Simulation summary

Compound, Space group, Case, expt., Method, Result
ScIrPtSn, I-4m2, -, -, PET-MAD-S 1.6 (machine-learned potential), lowest q = 0 optical phonon frequency ν_opt (minus sign if imaginary) 93.08 cm⁻¹
GaAl2N3, I4/mmm, under biaxial strain of -1.6% in the (001) plane, -, GGA-PBEsol, "lowest q = 0 optical phonon frequency ν_opt (minus sign if imaginary) 207.2 cm⁻¹; κl,avg (300 K) 31.24 W/(m K); lattice thermal conductivity perpendicular to the c axis at 300 K 35.94 W/(m K); directionally averaged lattice thermal conductivity at 300 K without isotope scattering 31.53 W/(m K)"
CdY2SiO6, R-3, -, -, r2SCAN meta-GGA, static relative permittivity 17.2
Al3B2As5, Imm2, -3% biaxial strain in the (100) plane, -, GGA-PBEsol, strain-induced change in total energy 23.75 meV per atom; ⟨σ∥⟩ (tension positive) -6.910 GPa
titanium ditelluride (TiTe2), R-3m, -, "TiTe2 (P-3m1): band gap 0 eV (metallic, no gap)", r2SCAN+rVV10, theoretical VBM–CBM gap 0.00 eV
SnGe5Pb2, Cmm2, -, -, HSE06 hybrid DFT, theoretical VBM–CBM gap 0.00 eV
CaTiPt2Al, I-4m2, -, -, GGA-PBEsol, lowest q = 0 optical phonon frequency ν_opt (minus sign if imaginary) 104.9 cm⁻¹; ρph(300 K) in the ab plane 49.72 uOhm cm; 300 K lattice-scattering resistivity along c 79.53 uOhm cm; EPC constant λ 0.508; mean free path le of conduction electrons at 300 K 2.889 nm
PtNi3S6, R3, -, -, r2SCAN meta-GGA, theoretical VBM–CBM gap 0.00 eV